DFT results

high-temperature hexagonal BaAl2O4, (0001) in-plane biaxial strain of -2.4%; HSE06+BSE; BSE refractive index at 589 nm 1.800 [lab value: unstrained BaAl2O4 (P63): refractive index 1.683 (at 589 nm)]
NiCu (P3m1); PBEsol; density of states within about 0.2 eV of the Fermi energy 1.147 states/eV per atom; mean carrier speed at the Fermi energy 2.506 10⁵ m/s; spin polarisation in the vicinity of the Fermi level -61.22 %; highest spin moment of any atom 0.424 μ_B
AlCoF6 (R-3); r²SCAN; E_form -2.97 eV atom⁻¹
Fe3GeO4 (I-42m), on the lattice of Cu3GeO4; HSEsol; net magnetic moment μ 1.31 μB per atom
rhombohedral Ba2BiTaO6; LDA (remark: doubtful: the cell's symmetry or starting geometry may have kept it from a lower structure); calculated band gap 2.50 eV [lab value: Ba2BiTaO6 (R-3): band gap 3.2 eV (film, 40 nm, optical absorption)]
UIrSi (Pnma), +1.5% biaxial (001) strain at constant perpendicular cell length; PBEsol; average nearest-neighbour interatomic distance 2.606 Å; minimum first-shell distance around U 2.818 Å; longest U bond length in the first coordination shell 3.430 Å
AgAlPbO4 (I-4); PBEsol; volume per atom 16.3 Å³/atom
TaCo4Al5 (P4/mmm), (001) in-plane biaxial strain of -0.5%; MACE-MPA-0 (machine-learned potential); energy difference ΔE with respect to the unstrained lattice 0.571 meV/atom; mean in-plane stress σ∥ (positive = tensile) -1.457 GPa
BaSrZr2O6 (Pmm2); PBEsol (remark: without LO-TO splitting); top zone-centre optical mode 753 1/cm
Sr2Ba2Mg2P2BiSb (Cm); PET-MAD-S 1.6 (machine-learned potential); bulk modulus B 36 GPa
AgInS2 (Ama2); optPBE-vdW (remark: doubtful: it includes the strain energy of another functional's geometry); E_form -0.47 eV atom⁻¹
Ba2AlP2 (Cmc21); r²SCAN; calculated band gap 0.00 eV
Cu2CdGeS4 (Ama2); r²SCAN; D_calc 4.538 g cm⁻³; average nearest-neighbour interatomic distance 2.297 Å; lattice parameter along the a axis 8.051 Å; b-axis lattice constant 7.608 Å; c lattice constant 10.52 Å; ⟨d⟩ from the Cd site to its 4 NNs 2.548 Å [lab value: Cu2CdGeS4 (orthorhombic, Pmn21): density 4.6 g/cm³ (from X-ray cell)]
Zr3NbAl2C2 (P3m1), (0001) in-plane biaxial strain of +2%; WC; volume per atom 16.8 Å³/atom
NaCl-type GaP; HSEsol+SOC; density of states within about 0.2 eV of the Fermi energy 0.450 states/eV per atom; mean carrier speed at the Fermi energy 8.888 10⁵ m/s
Ag3RuF7 (Cm); PBEsol; highest spin moment of any atom 1.193 μ_B
V3Te (I-42m); PBEsol; density of states within about 0.4 eV of the Fermi energy 1.044 states/eV per atom
CdZnSnO4 (Pmma), -2% uniaxial strain along [001]; r²SCAN; energy difference ΔE with respect to the unstrained lattice 2.059 meV/atom; axial stress under uniaxial loading (tensile positive) -2.413 GPa
B2Al2AsSb3 (Fmm2); PET-OMat-S (machine-learned potential); Debye temperature ΘD from the average sound velocity 341.0 K
V2WSi6 (C222); PBEsol; density of states within about 0.2 eV of the Fermi energy 0.465 states/eV per atom; shear modulus (VRH average) 163.9 GPa; VRH-averaged elastic modulus E 387.4 GPa; ν (Hill average) 0.182; polycrystalline longitudinal elastic wave velocity vl 8.014 km s⁻¹; transverse elastic wave velocity in the polycrystal 4.996 km s⁻¹
RbCuMnTe2 (I-4m2), uniaxial [001] strain of +2.4%, laterally clamped; mBJ; net magnetic moment μ 1.00 μB per atom
TiFe2Si (Fm-3m); r²SCAN; ν (Hill average) 0.224; polycrystalline longitudinal elastic wave velocity vl 8.325 km s⁻¹; transverse elastic wave velocity in the polycrystal 4.964 km s⁻¹; Debye temperature ΘD from the average sound velocity 729.7 K
Zn4O3S (I-42m); PBEsol; volume per atom 13.4 Å³/atom
MnIr2Al3 (P4/mmm); r²SCAN (remark: doubtful); volume per atom 13.5 Å³/atom
SrRhAs (P213); rMS-RPBEl; volume per atom 23.6 Å³/atom
ordered Sn0.6Ge0.1Si0.3 (R3m), +3% biaxial (0001) strain at constant perpendicular cell length; r²SCAN (remark: doubtful: the k-mesh, or the interpolation on it, may be too coarse); density of states within about 0.2 eV of the Fermi energy 0.071 states/eV per atom
SnTiO4 (Cc); r²SCAN; volume per atom 23.9 Å³/atom
MgSbSe2I (C2/m); HSE06; calculated band gap 1.94 eV
Ni2Mo3O8 (P63mc); r²SCAN (remark: doubtful: a label or description may not fit the structure that was computed); volume per atom 11.2 Å³/atom
CH3SiNO (Pnma); GW (G₀W₀@HSE06); calculated band gap 9.15 eV
ordered Si0.5Sn0.5 (P3m1), (0001) in-plane biaxial strain of -2.25%; r²SCAN; volume per atom 26.2 Å³/atom
TiNi4Al3 (I4/mmm), lattice fixed to that of TiNi4In3; r²SCAN; density of states within about 0.2 eV of the Fermi energy 0.480 states/eV per atom